Calculated properties

tetragonal HfTiSb (space group I4/mmm)
functional: PET-MAD-S 1.6 (machine-learned potential)
elastic tensor component C44: 31.97 GPa
Voigt-Reuss-Hill Poisson ratio ν_VRH: 0.316
longitudinal wave velocity of the polycrystalline aggregate: 4.000 km/s
transverse elastic wave velocity in the polycrystal: 2.074 km/s
elastic Debye temperature θ_D: 251.1 K

orthorhombic HfO2 (hafnium oxide) (space group Pmn2_1), shear strain of +3.38% between the [100] and [010] directions
functional: r2SCAN+D3(BJ)-ATM
remark: without LO-TO splitting
ω_max(Γ): 697 1/cm
experiment: unstrained HfO2 (P21/c): highest zone-centre phonon = 773 cm⁻¹ (Raman scattering)

hexagonal AlAg5 (space group P-62m)
functional: LDA+SOC
density of states N(E) averaged over approximately E_F ± 0.2 eV: 0.283 states/eV per atom

Fe2P-type Pt2Ge (space group P-62m)
functional: BEEF-vdW
formation energy: -0.33 eV/atom

A15 vanadium-gallium (space group Pm-3n), (001) biaxial strain, ε = +3%
functional: PBEsol
computed energy gap: 0.00 eV
experiment: unstrained V3Ga (Pm-3n): band gap = 0 eV (a metal, no gap)

cubic GaLiHf2 (space group Fm-3m), lattice fixed to that of Hf2CuGa
functional: r²SCAN
electrical resistivity at 300 K: 25.9 μΩ cm

LaAuSe2 (space group Pnnm)
functional: TPSSh
computed energy gap: 2.21 eV

trigonal Ge6SiC (space group P3m1)
functional: r²SCAN
minimum optical phonon frequency ω_min at the Γ point (imaginary modes negative): 56.43 1/cm

tetragonal MgSrS2 (space group P4/mmm)
functional: r2SCAN+D4
formation energy: -1.92 eV/atom

10H-silicon carbide (space group P3m1), (10-10) biaxial strain, ε = +1%
functional: MEAM (force field)
cell volume per atom: 10.5 Å3/atom
experiment: unstrained SiC (P3m1): volume = 10.34 Å³/atom (diffraction)

triclinic AlTlZnSeS2Te (space group P1)
functional: PBEsol
longitudinal wave velocity of the polycrystalline aggregate: 3.436 km/s
transverse elastic wave velocity in the polycrystal: 1.879 km/s
elastic Debye temperature θ_D: 212.3 K

trigonal GaB2As3 (space group P3m1)
functional: PBEsol
formation energy: 0.06 eV/atom